Simulation summary

Crystal & Symmetry & System & Theory & Bulk modulus B [GPa] & lab value \\
\hline
Zr & Fm-3m & - & GGA-PBE & 90 & Zr (hcp, P63/mmc): bulk modulus 94.9 GPa \\
clausthalite (lead selenide) & - & at 8 GPa & GGA-PBEsol & 88 & PbSe (Fm-3m) at ambient pressure: bulk modulus 50 GPa \\
A15 Mo$_{3}$Ga & - & - & PET-OMAD-S (machine-learned potential) & 231 & - \\
Mo2AsP & P-6m2 & - & PET-OMAD-S (machine-learned potential) & 201 & - \\
InN (indium nitride) & - & - & GGA-PBEsol & 135 & bulk modulus 125 GPa (wurtzite, X-ray diffraction) \\
cubic AgIr$_{3}$ & #221 & - & PET-OMAD-S (machine-learned potential) & 273 & - \\
cubic Li$_{2}$CuSn & #216 & - & r2SCAN meta-GGA & 57 & - \\
rhombohedral MgGeN$_{2}$ (magnesium germanium nitride) & #166 & - & GGA-PBE & 188 & - \\
rock-salt ScSb & Fm-3m & at 4.5 GPa & GGA-PBEsol & 89 & ScSb (Fm-3m): bulk modulus 58 GPa (powder, synchrotron X-ray diffraction under pressure) \\
Cu2PdH2 & I4/mmm & - & GGA-PBEsol & 159 & - \\
rhombohedral AlBNP & #160 & - & GGA-PBEsol & 171 & - \\
KAsF6 & R-3m & - & GGA-PBEsol & 18 & - \\